Simulation summary

crystal & symmetry & system & measured & functional & volume [Å³ per atom] \\
\hline
BaZn2Bi2 & I4/mmm & under uniaxial strain of +0.5% in the [110] direction & - & BEEF-vdW & 30.1 \\
Hg2SiTe4 & I-42m & - & - & mBEEF & 34.9 \\
ordered Zr0.75Ti0.25Se2 & Cmmm & - & - & DFT (PBEsol) & 24.9 \\
KVCl6 & F-43m & -2% uniaxial strain along [111] & - & DFT (PBEsol) & 27.3 \\
CH3N3O2S & P-1 & - & volume = 11.45 Å³/atom (120 K, diffraction) & HSE06+D3(BJ) & 11.4 \\
C7H3IN4 & P21 & - & volume = 13.22 Å³/atom (100 K, diffraction) & rVV10 & 12.9 \\
SrPtSn2Ge & I4mm & - & - & HISS & 23.8 \\
C5H5N3O & P-1 & 4 GPa & C5H5N3O (P-1) at ambient pressure: volume = 9.62 Å³/atom (122 K, diffraction) & HSE06+D3(BJ) & 8.0 \\